Computed values

[r2SCAN] TiTa3C3 in R3m, rhombohedral, tantalum-site niobium (Nb_Ta) (site 1 of 3), 1-in-12 replacement: density of states within about 0.4 eV of the Fermi level = 0.383 states/eV per atom
[PET-OMat-S (machine-learned potential)] ZrCuSiAs in P4/nmm, tetragonal: volume = 16.3 Å³ per atom
[PBEsol] MnP-type PtGe, (100) facet, 11.6 Å thick film (remark: doubtful: it includes the strain energy of another functional's geometry): surface energy = 1.58 J/m²
[PET-OMat-S (machine-learned potential)] Hf2ZrC3 in P2/m, monoclinic: volume = 12.7 Å³ per atom
[revPBE] Sn4GeSeTe4 in Cm, monoclinic: calculated gap between filled and empty levels = 0.149 eV
[PBE+D3(BJ)] 1T-HfSe2 in P-3m1: volume = 24.2 Å³ per atom
[PBE] NbWSe4 in Cm, monoclinic: density of states within about 0.2 eV of the Fermi level = 0.495 states/eV per atom
[mBJ] tuite (Ca3P2O8), neutral vacancy on the oxygen sublattice (V_O) (2-fold site), 52 atoms per supercell: calculated widest gap near the Fermi level = 5.559 eV, calculated gap between filled and empty levels = 5.559 eV
[PBE] InGaSe2, 2D sheet: calculated band gap = 1.38 eV
[PBE+D3(BJ)] trigonal Se in P3221, neutral Se interstitial, 27-atom cell: calculated gap between filled and empty levels = 0.086 eV
[PBE+D3(BJ)] BiSb3Se2Te4 in Cm, monoclinic, 2D sheet, 2L: ionization energy = 4.85 eV
[PBEsol] gamma-TiAl in P4/mmm, B substituting for Al, 25% B: density of states within about 0.4 eV of the Fermi level = 0.802 states/eV per atom
[PBE+D3(BJ)] InGa2AlO6 in R3, rhombohedral: calculated widest gap near the Fermi level = 2.744 eV, calculated gap between filled and empty levels = 2.744 eV
[r2SCAN] TiCoNiSi6 in I4mm, tetragonal, (100) facet, 3.6 Å thick film: work function = 4.73 eV
[PBEsol] TiSn2S6 in C2/m, monoclinic, 2D sheet, number of layers: 1: electron affinity = 5.86 eV
[PBE] Mg3LiAu2 in P-3m1, trigonal: calculated band gap = 0.00 eV
[PBE] Ru, (10-10) facet, 4.7 Å thick film: work function = 4.85 eV; vs lab value: work function = 4.6 eV (single crystal, (10-10) face, recommended from several methods)
[PBEsol] 3C-SiC: calculated widest gap near the Fermi level = 1.241 eV, calculated gap between filled and empty levels = 1.241 eV; vs lab value: band gap = 2.3 eV (β, sphalerite, 298 K)
[LDA] ZrGeTe4 in Cmc21, orthorhombic, (110) facet, 11.5 Å thick film (remark: doubtful: it includes the strain energy of another functional's geometry): surface energy = 0.71 J/m²
[PBE] Sc3Y2AlN6 in C2 (remark: doubtful): electron effective mass = 0.31 electron masses
[PBEsol] monoclinic HfO2 in P21/c, (001) surface, 10.3 Å film: ionization energy = 7.12 eV
[PBEsol] Ga4Te2SeS, sheet (remark: doubtful): ionization energy = 5.55 eV
[PBEsol] CrReO4 in P-43m: volume = 13.4 Å³ per atom; vs lab value: CrReO4 (C2/m): volume = 10.23 Å³/atom (diffraction)
[HSE06] NaCl: calculated smallest direct gap = 6.459 eV; vs lab value: band gap = 8.75 eV